First-principles data

Crystal & Symmetry & System & experiment & Functional & Computed direct band gap [eV] \\
\hline
CdSiAs2 & - & (11-20) film, about 8 Å thick (on the ordered crystal's own axes), with Sb for the outermost As & - & PW91 & 0.423 \\
ordered In0.75Ga0.25Se & No. 8 & - & - & HSE06@PBE & 0.873 \\
Cu2InScO4 (11-20) surface & No. 164 & 6.5 Å film & - & DFT (LDA) & 0.723 \\
Si3N4 & - & slab cut parallel to the (0001) plane, about 7 Å thick, with As for the outermost N & - & DFT-PBEsol & 1.237 \\
chalcopyrite CuInSe2 (110) surface & - & 4.1 Å film & bulk CuInSe2 (I-42d): band gap 1.05 eV (optical absorption) & DFT (LDA) & 1.343 \\
wurtzite GaAs (10-10) surface & - & 13.9 Å film & bulk GaAs (ZnS type, F-43m): band gap 1.35 eV (298 K) & HSE06@PBE & 1.472 \\
ordered GeS0.5Se0.5 & No. 26 & - & GeS0.5Se0.5 (alloy, Pnma): smallest direct gap 1.38 eV (polarised absorption and photoreflectance) & vdW-DF-cx & 1.062 \\
InGaN2 & Cm & - & In0.5Ga0.5N (alloy, wurtzite, P63mc): band gap 1.75 eV (film, 295 K, optical absorption) & HSE06@PBE & 1.517 \\
ordered Ga0.2Al0.8Sb (100) surface & No. 44 & 6.5 Å film & Ga0.2Al0.8Sb (alloy, F-43m): band gap 1.49 eV (300 K, cast ingot, p-type 8.6e17 to 2.8e18 cm-3, optical) & SCAN & 0.415 \\
ordered In0.8Al0.2P0.6As0.4 & No. 8 & - & - & DFT-PBEsol & 0.566 \\
BiAsN2F2 & No. 15 & free-standing 2D crystal, 1 layer & - & HSE06@PBE & 3.322 \\
BiSbTe3 & No. 11 & free-standing 2D crystal, 1 layer & - & optB86b-vdW & 1.065 \\